First-principles data

| Crystal | Symmetry | System | Functional | Remark | Result | measured |
|---|---|---|---|---|---|---|
| Au3 Rb2 Sb4 | #69 | - | DFT-r2SCAN | - | ρ_calc 6.97 g/cm³; energy relative to the most stable decomposition products 45 meV atom⁻¹; cohesive energy 2.76 eV/atom; DOS(EF) 0.23 per eV per atom | - |
| δ-gadolinium pyrosilicate | #62 | - | DFT-r2SCAN | without LO-TO splitting | highest optical phonon frequency at Γ 1040 cm-1 | - |
| Sc2InC MAX phase | - | (10-12) surface plane | r2SCAN+rVV10 | - | specific surface energy 1.5 J/m2 | - |
| B4 Ca2 Ni1 Rh4 | #69 | (133) surface plane, no spin | DFT-r2SCAN | - | specific surface energy 1.9 J/m2 | - |
| Ho2 Ru1 Zn3 | #166 | (01-15) surface plane | DFT-r2SCAN | - | work function Φ 3.7 eV | - |
| CdI2-type ytterbium(II) iodide | #164 | temperature: 300 | r2SCAN+rVV10 | - | r2SCAN BTE lattice thermal conductivity along c at 300 K 0.60 W/mK | - |
| C4 Nb3 Sc1 | #12 | - | DFT-r2SCAN | - | volume per atom 11 A^3/atom | - |
| Bi2WO6 | Pca21 | - | DFT-PBEsol | - | E_f -1.8 eV/atom | formation enthalpy = -1441 kJ/mol (oxide-melt solution calorimetry) |
| ordered Mg0.75Zn0.25O | #221 | - | DFT-r2SCAN | - | r2SCAN high-frequency relative permittivity 3.42 | - |
| yttrium orthoaluminate | #62 | (010) surface plane | DFT-r2SCAN | - | specific surface energy 1.7 J/m2 | - |
| rutile germanium dioxide | - | (210) surface plane | DFT-r2SCAN | - | specific surface energy 1.4 J/m2 | - |
| Cd1 Sb2 Sn1 | #122 | temperature: 300 | Boltzmann equation in PET-MAD, on a structure that the potential relaxed and DFT didn't | - | average lattice thermal conductivity at 300 K from the Boltzmann transport equation with a machine-learned potential 7.25 W/mK; MLIP-BTE lattice thermal conductivity κL in the best-conducting direction at 300 K 7.46 W/mK; lattice thermal conductivity along the least conductive direction at 300 K (BTE, machine-learned potential) 7.15 W/mK; lattice thermal conductivity anisotropy ratio κ_max/κ_min at 300 K (BTE, machine-learned potential) 1.04; mean lattice contribution to the thermal conductivity at 300 K with all elements monoisotopic (Boltzmann equation, machine-learnt potential) 7.33 W/mK; MLIP-predicted mean relative line width of the phonon modes at 300 K from the Peierls-Boltzmann equation 1.36 % | - |